Simulation summary

compound, space group, system, functional, result, experimental value
triclinic Pb7S5Te2, "P-1, triclinic", "Cu substitutional on Pb (next to 5 S and 1 Te), substituted fraction x = 1/14", DFT (PBEsol), calculated largest energy gap near the Fermi level 0.342 eV; calculated gap between the highest occupied and lowest unoccupied levels 0.000 eV, -
In3GaTe2Se2, P3m1, "Cd substituting for In (next to 1 In and 3 Te), 1 in 12", r2SCAN+D3(BJ), calculated largest energy gap near the Fermi level 0.674 eV; calculated gap between the highest occupied and lowest unoccupied levels 0.000 eV, -
monoclinic Al2GaScN4, "Pm, monoclinic", -, HSE06 hybrid DFT, calculated largest energy gap near the Fermi level 4.519 eV; calculated gap between the highest occupied and lowest unoccupied levels 4.519 eV, -
rutile (TiO2), -, "Cl substitutional on O, substituted fraction x = 1/16", PBE+U, calculated largest energy gap near the Fermi level 2.119 eV; calculated gap between the highest occupied and lowest unoccupied levels 0.000 eV, "undoped TiO2 (rutile, P42/mnm): band gap 3.0 eV (bulk)"
rock-salt RbH, Fm-3m, "neutral H interstitial, 32-atom cell", HSE06@PBE, calculated largest energy gap near the Fermi level 2.563 eV; calculated gap between the highest occupied and lowest unoccupied levels 0.996 eV; net spin magnetisation per cell 1 Bohr magnetons; largest atomic spin magnetic moment 0.029 Bohr magnetons, "undoped RbH (Fm-3m): band gap 4.91 eV (powder, optical transmission)"
monoclinic MoWSe4, "C2/m, monoclinic", "neutral antisite Mo on the W sublattice, simulation box of 24 atoms", r2SCANh, calculated largest energy gap near the Fermi level 1.526 eV; calculated gap between the highest occupied and lowest unoccupied levels 1.526 eV, "Mo0.5W0.5Se2 (monolayer, P63/mmc): optical gap 1.63 eV (monolayer, 12 K, photoluminescence)"
monoclinic AlGa7N8, "Cm, monoclinic", "P substitutional on N (site 2 of 6), substituted fraction x = 1/24", HSEsol, calculated largest energy gap near the Fermi level 3.095 eV; calculated gap between the highest occupied and lowest unoccupied levels 3.095 eV, -
rhombohedral AlYLa2O6, "R-3, rhombohedral", "N substitutional on O, N doping level: 16.7%", DFT (PBEsol), calculated largest energy gap near the Fermi level 2.811 eV; calculated gap between the highest occupied and lowest unoccupied levels 0.073 eV, -
trigonal SnSSe, "P-3m1, trigonal", "Cl substitutional on Se, at a (0001) biaxial strain of -0.8% (ordered structure's axes), site fraction 1/8", DFT-LDA, calculated largest energy gap near the Fermi level 0.381 eV; calculated gap between the highest occupied and lowest unoccupied levels 0.000 eV, "SnSSe (alloy, P-3m1): band gap 1.59 eV (nanostructure, diffuse reflectance)"
CdO, F-43m, "neutral O vacancy, 32-atom cell", PBE+D3(BJ), calculated largest energy gap near the Fermi level 1.118 eV; calculated gap between the highest occupied and lowest unoccupied levels 1.118 eV, "undoped CdO (Fm-3m): optical gap 2.1 eV (mostly optical gaps, may exceed electronic gap)"
Sc3InGa2N6, Cm, "C substituting for N (next to 1 Ga and 5 Sc), 1 in 12", DFT (PBE), calculated largest energy gap near the Fermi level 1.004 eV; calculated gap between the highest occupied and lowest unoccupied levels 0.000 eV, -
BiSb3Te6, -, "neutral antisite Te on the Sb sublattice (site 1 of 3) in a sheet, simulation box of 20 atoms", AM05, calculated largest energy gap near the Fermi level 0.236 eV; calculated gap between the highest occupied and lowest unoccupied levels 0.000 eV, -